DFT results

Formula; Space group; System; experiment; Method; Result
TiTa7C8; Pmmm, #47; -; -; PBE; "lattice constant a 3.155 Å; lattice constant b 4.471 Å; lattice constant c 12.61 Å; density 13.17 g/cm³; mean distance to the nearest neighbour 2.225 Å; shortest distance from C to its first shell of neighbours 2.209 Å"
Al3NPSb; Cm, #8; +1.5% axial strain in the [100] direction; -; r2SCAN; "lattice constant a 12.76 Å; lattice constant b 3.678 Å; lattice constant c 5.260 Å; density 3.674 g/cm³; mean distance to the nearest neighbour 2.123 Å; shortest distance from P to its first shell of neighbours 2.351 Å"
B27 titanium monosilicide; -; +1.5% axial strain in the [001] direction; "TiSi (Pnma): a = 6.55, b = 3.64, c = 4.99 Å (published cell of synthetic TiSi, on the paper's own axes); unstrained TiSi (FeB type, Pnma): density = 4.34 g/cm³"; PBE; "lattice constant a 6.508 Å; lattice constant b 3.637 Å; lattice constant c 5.082 Å; density 4.193 g/cm³; mean distance to the nearest neighbour 2.496 Å; shortest distance from Si to its first shell of neighbours 2.411 Å"
TaTiC2; R3m, #160; ε_biax = -1% in the (0001) plane; -; PBE; "lattice constant a 3.352 Å; lattice constant c 16.70 Å; density 7.751 g/cm³; mean distance to the nearest neighbour 2.057 Å; shortest distance from Ti to its first shell of neighbours 2.047 Å; longest distance from Ti to its first shell of neighbours 2.090 Å"